Computed values

Calculations on ZnMgSSe (space group P3m1) (biaxial ε_∥ = +3%, (0001) plane) with PBE (remark: without LO-TO splitting) yield a highest optical phonon frequency at Γ of 322 cm⁻¹.
With PET-MAD-S 1.6 (machine-learned potential), we obtain for AlGa2Sc3N6 (space group C2/m) (remark: without LO-TO splitting) a highest optical phonon frequency at Γ of 741 cm⁻¹.
With MACE-MPA-0 (machine-learned potential), we obtain for SnSi5 (space group P3m1) (remark: without LO-TO splitting) a highest optical phonon frequency at Γ of 418 cm⁻¹.
Calculations on Cd2SeTe (space group R3m) (+2% biaxial strain in the (0001) plane) with PBE+D3(BJ) (remark: without LO-TO splitting) yield a highest optical phonon frequency at Γ of 174 cm⁻¹.
With PBEsol, we obtain for AlMoTiC (space group P-3m1) (pressurized to 6 GPa) (remark: without LO-TO splitting) a highest optical phonon frequency at Γ of 688 cm⁻¹.
Calculations on marcasite-type RuP2 (space group Pnnm) with RPBE (remark: without LO-TO splitting) yield a highest optical phonon frequency at Γ of 485 cm⁻¹.
Calculations on AlGa2AsSb2 (space group P3m1) with SevenNet-l3i5 (machine-learned potential) (remark: without LO-TO splitting) yield a highest optical phonon frequency at Γ of 316 cm⁻¹.
With r2SCAN, we obtain for 3R-copper indium oxide (biaxial ε_∥ = +2.25%, (11-20) plane) (remark: without LO-TO splitting) a highest optical phonon frequency at Γ of 633 cm⁻¹. Experiment gives unstrained CuInO2 (3-layer polytype, R-3m) a highest zone-centre phonon of 678 cm⁻¹ (powder, Raman).
With r2SCAN, we obtain for a freestanding sheet of bismuth telluride (in-plane strain: +2.25%, biaxial) (remark: without LO-TO splitting) a highest optical phonon frequency at Γ of 139 cm⁻¹.
Calculations on AlGaO3 (space group Pm-3m) with PBE (remark: without LO-TO splitting) yield a highest optical phonon frequency at Γ of 805 cm⁻¹.
Calculations on InB2N3 (space group Cmc21) (+0.75% biaxial strain in the (100) plane) with PET-OMAD-S (machine-learned potential) (remark: without LO-TO splitting) yield a highest optical phonon frequency at Γ of 1017 cm⁻¹.
Calculations on hafnium nitride (space group P63/mmc) (+3.6% [0001] uniaxial strain) with MACE-MPA-0 (machine-learned potential) (remark: without LO-TO splitting) yield a highest optical phonon frequency at Γ of 519 cm⁻¹.
Calculations on Zn4MgO5 (space group I-4m2) with SevenNet-0 (machine-learned potential) (remark: without LO-TO splitting) yield a highest optical phonon frequency at Γ of 590 cm⁻¹.
With EAM (force field), we obtain for Ta2Zr (space group I4/mmm) (-3% [001] uniaxial strain) (remark: without LO-TO splitting) a highest optical phonon frequency at Γ of 178 cm⁻¹.
Calculations on orthorhombic tridymite (silica) (space group C2221) (biaxial ε_∥ = -2%, (001) plane) with non-SCC DFTB (tight binding) (remark: without LO-TO splitting) yield a highest optical phonon frequency at Γ of 1240 cm⁻¹. As measured, unstrained SiO2 (rutile (stishovite), P42/mnm) has a highest zone-centre phonon of 967 cm⁻¹ (Raman scattering).
Calculations on SnO (space group Pmn21) (+1.2% biaxial strain in the (010) plane) with LDA (remark: without LO-TO splitting) yield a highest optical phonon frequency at Γ of 476 cm⁻¹.